Simulation summary

Crystal  Symmetry  Method  Result  measured
BaCd2P2  P-3m1, no. 164  r2SCAN+rVV10  theoretical band gap 1.1 eV  band gap 1.46 eV (powder, photoluminescence)
CrV4CN4  Amm2, no. 38  DFT-r2SCAN  magnetic moment 0.0 μB per atom  -
CrB-type CaSi  Cmcm, no. 63  DFT-r2SCAN  volume 24 Å³ per atom  volume 24.22 Å³/atom (diffraction)
RbBO2  R-3c, no. 167  r2SCAN+rVV10  formation energy -2.5 eV per atom  formation enthalpy -971 kJ/mol (298 K)